crystal & symmetry & system & theory & remark & result & observed \\
\hline
InHfZr2N4 & P2/m & - & PBEsol & - & K$_0$ 240 GPa & - \\
hafnium sulfide Hf$_2$S$_3$ & C2/m, monoclinic & - & PBEsol & - & enthalpy of formation -1.66 eV per atom & - \\
La$_2$Rh$_3$Ag intermetallic & R$\bar{3}$m, rhombohedral & - & r2SCAN & - & elastic constant C$_{33}$ 185.6 GPa; elastic constant C$_{44}$ 21.25 GPa; Poisson's ratio (Voigt–Reuss–Hill average) 0.389; polycrystalline longitudinal sound velocity 4.095 km/s; S-wave velocity of the polycrystalline material 1.748 km/s; elastic Debye temperature θ$_D$ 218.7 K & - \\
trirutile-type magnesium ditantalate & - & - & r2SCAN+SOC & - & calculated band gap 3.40 eV & optical gap = 4.28 eV (at an unstated temperature, from the absorption edge in transmission, on a single crystal) \\
Nb$_3$W$_2$Mo$_3$ intermetallic & Immm, orthorhombic & - & PBEsol & - & enthalpy of formation -0.12 eV per atom & - \\
InGaAl10N10As2 & P1 & +2% uniaxial strain along [100] & PBEsol & - & density of states N(E) averaged over approximately E$_F$ ± 0.4 eV 0.072 states/eV per atom; elastic strain energy 2.137 meV/atom; axial stress under uniaxial loading (tensile positive) 2.941 GPa & - \\
orthorhombic stannous selenide & Pnma, orthorhombic & [010]–[001] shear strain: +1.12% & vdW-DF2 & - & calculated direct band gap 1.122 eV & unstrained SnSe (Pnma): smallest direct gap = 1.3 eV \\
copper antimonide Cu$_7$Sb & Fm$\bar{3}$m, cubic & - & r2SCAN & - & density of states N(E) averaged over approximately E$_F$ ± 0.2 eV 0.325 states/eV per atom & - \\
rubidium cadmium tin telluride Rb$_2$CdSnTe$_4$ & I$\bar{4}$2m, tetragonal & - & PET-OMAD-S (machine-learned potential) & - & shear modulus (VRH average) 9.76 GPa; Hill-averaged Young's modulus 24.17 GPa; elastic constant C$_{11}$ 28.03 GPa; elastic constant C$_{12}$ 7.82 GPa; elastic constant C$_{13}$ 6.94 GPa; elastic constant C$_{33}$ 40.62 GPa & - \\
iron cobalt silicide FeCo$_3$Si$_2$ & C2/m, monoclinic & C2/m atomic arrangement with 47% mixed pairs & PBEsol+DMFT & - & maximum long-time d-shell magnetic moment in the paramagnetic phase 2.195 Bohr magnetons; largest instantaneous d-shell magnetic moment 2.486 Bohr magnetons & - \\
Cr$_5$Ir intermetallic & P4/mmm, tetragonal & (001) biaxial strain, ε$_∥$ = +3%, ε$_⊥$ = 0 & r2SCAN & doubtful & density of states N(E) averaged over approximately E$_F$ ± 0.2 eV 0.593 states/eV per atom; spin polarization near the Fermi level 64.69 %; maximum local spin moment 2.225 Bohr magnetons & - \\
YRu intermetallic & R$\bar{3}$m, rhombohedral & - & HSE06 & without LO-TO splitting & highest optical phonon frequency at Γ 181 cm⁻¹ & - \\
Ta$_7$Nb intermetallic & C2/m, monoclinic & - & PET-OMat-S (machine-learned potential) & - & K$_0$ 185 GPa & - \\
Y$_4$Co$_2$InGa$_3$ intermetallic & Cm, monoclinic & +3% uniaxial deformation along [010] & r2SCAN & - & volumetric mass density 6.289 g/cm3; mean nearest-neighbor separation 2.665 Å & - \\
Ga$_6$N$_4$PAs & P3m1, trigonal & - & SevenNet-0 (machine-learned potential) & doubtful: it relaxed to a cell whose proportions differ from the given one's by over 8% & elastic constant C$_{44}$ 35.59 GPa; Poisson's ratio (Voigt–Reuss–Hill average) 0.355; calculated Vickers hardness (empirical relation) 5.297 GPa; polycrystalline longitudinal sound velocity 5.310 km/s; S-wave velocity of the polycrystalline material 2.519 km/s; elastic Debye temperature θ$_D$ 345.8 K & - \\
Co$_2$Ir$_6$Ni intermetallic & Fmmm, orthorhombic & - & PET-OMat-S (machine-learned potential) & - & lowest Γ-point phonon frequency excluding acoustic modes (imaginary reported as negative) 113.4 cm⁻¹ & - \\